First-principles data

TaNiGa (space group Cmcm), no spin by r2SCAN+rVV10 -> volume per atom 13.6 Å³ per atom
AgGaSiTe$_4$ (space group Pc) by r2SCAN -> volume per atom 31.6 Å³ per atom
RbPdCrF$_6$ (space group F$\bar{4}$3m), double counting: following, kelvin: 600 by PBEsol+DMFT at 600 K, paramagnetic -> charge gap of the paramagnetic DMFT solution 4.4 eV, maximum single-axis long-lived local moment of the paramagnetic phase from DMFT 2.9 Bohr magnetons, largest DMFT instantaneous on-site magnetic moment (z component) 3.03 Bohr magnetons
Nb$_4$O$_5$I$_{10}$ (space group C2) by an optimally tuned hybrid with spin-orbit coupling -> computed energy band gap 1.92 eV
CsRuCl6 (space group R-3m) by r2SCAN+rVV10 -> magnetization M 0.00 Bohr magnetons per atom
Mn$_2$AsCl (space group P$\bar{3}$m1) by r2SCAN+U+rVV10 -> density ρ 3.84 g/cm^3, DOS(E$_F$) 0.031 per eV per atom
Rb$_2$Fe$_3$U$_2$O$_{10}$ (space group P1) by PBEsol -> computed energy band gap 0.00 eV
FeAlO$_3$ (space group R32) by r2SCAN+U -> magnetization M 0.00 Bohr magnetons per atom [experiment: FeAlO3 (orthorhombic, Pna21): saturation moment per atom = 0.08 μB (powder, approximate, spontaneous magnetization per Fe)]
Ba$_2$SnOS$_3$ (space group P2$_1$/m) by HSE06 -> computed minimum vertical gap between the valence and conduction bands 3.60 eV
Ti$_2$CoAu$_2$ (space group I4/mmm) by r2SCAN -> enthalpy of formation -0.42 eV/atom
Cu$_3$TiO$_4$ (space group C2/m) by r2SCAN -> density ρ 5.30 g/cm^3, cohesive energy (E$_{coh}$) 5.06 eV/atom
CsRbCrO$_4$ (space group C2/m) by r2SCAN (remark: the crystal is unstable) -> decomposition energy per O$_2$ released 4.56 eV per molecule
LaNi$_2$AsN (space group Cmcm) by PBEsol+DMFT at 600 K with a fixed double counting, paramagnetic -> charge gap of the paramagnetic DMFT solution 0.0 eV, correlation-induced mass enhancement calculated with DMFT 1.4, electronic specific heat coefficient γ per formula unit from dynamical mean-field theory 11.1 mJ/(mol K²), largest DMFT instantaneous on-site magnetic moment (z component) 1.06 Bohr magnetons, maximum single-axis long-lived local moment of the paramagnetic phase from DMFT 0.1 Bohr magnetons [experiment: band gap = 0 eV (metallic, no gap)]
Y$_2$V$_2$O$_3$Se$_2$ (space group I4/mmm) by r2SCAN -> computed energy band gap 0.31 eV
KAgS (space group Fddd) by r2SCAN+rVV10 -> enthalpy of formation -0.71 eV/atom
hexagonal Gd2O3 (space group P-3m1) by r2SCAN -> bulk modulus B$_0$ 145 GPa [experiment: Gd2O3 (cubic C-type, Ia-3): bulk modulus = 118 GPa (Birch-Murnaghan fit with free pressure derivative 13.9, uncertainty 21 GPa, high-pressure XRD)]